Ag2TlBSe4 (I-4, no. 82) by PET-OMAD-S (machine-learned potential) => V/N 23 Å³ per atom
Ba2ZnCuAl6 (R-3m, no. 166) by HSE => V/N 24 Å³ per atom
MgCdZn2Se4 (I-42m) by BLYP => V/N 27 Å³ per atom
Ge2C (I-4m2, no. 119) by r²SCAN => V/N 15 Å³ per atom
AgCuMgSnTe4 (I-4, no. 82), -1% uniaxial strain parallel to [001] by GGA-PBEsol => V/N 31 Å³ per atom
Cu2SnGeAs4 (I-4) by HSE => V/N 23 Å³ per atom
Ti3VCN (Imm2) by r²SCAN => V/N 12 Å³ per atom
Ti2Rh6B (Fm-3m, no. 225) by DFT-LDA => V/N 13 Å³ per atom
LaNi3Cu2 (P6/mmm, no. 191), (0001) plane strained biaxially by +1.2% by HISS => V/N 15 Å³ per atom
SnPb3Se3Te (R3m, no. 160) by mBEEF => V/N 35 Å³ per atom
ordered Sr0.5Ca0.5Te3 (P-4, no. 81) by PET-OMat-S (machine-learned potential) => V/N 32 Å³ per atom
Sn2CSi (R3m, no. 160) by PET-OMAD-S (machine-learned potential) => V/N 19 Å³ per atom
In5NP3As (Imm2, no. 44) by GGA-PBEsol => V/N 24 Å³ per atom
antiperovskite Lu3InN by r2SCAN+rVV10 => V/N 20 Å³ per atom [observed: volume 20.39 Å³/atom (diffraction)]
TaRuCo (P63/mmc, no. 194), at a pressure of 9 GPa by DFT-LDA => V/N 13 Å³ per atom
B2NAs (P-4m2), -0.8% uniaxial strain along [001] by optPBE-vdW => V/N 10 Å³ per atom
RbTlPdF3Br (Pm, no. 6), (001) plane strained biaxially by +1% by PET-OMat-S (machine-learned potential) => V/N 25 Å³ per atom
CuAlSn (F-43m) by r2SCAN+rVV10 => V/N 18 Å³ per atom
BaCaCu4Si4 (Cmmm, no. 65) by GGA-PBEsol => V/N 17 Å³ per atom
stannite copper manganese tin selenide, (001) plane strained biaxially by +2% by N12 => V/N 23 Å³ per atom
La4AsPBr4 (C2/m, no. 12) by HSE06+D3(BJ) => V/N 30 Å³ per atom
Sr2PbS3 (P-3m1) by PET-OMat-S (machine-learned potential) => V/N 28 Å³ per atom
Pd4GeSi (P4mm) by r²SCAN => V/N 15 Å³ per atom
hafnium digermanide (HfGe2) (Fddd, no. 70) by GGA-PBEsol => V/N 17 Å³ per atom [observed: HfGe2 (Cmcm): volume 18.03 Å³/atom (diffraction)]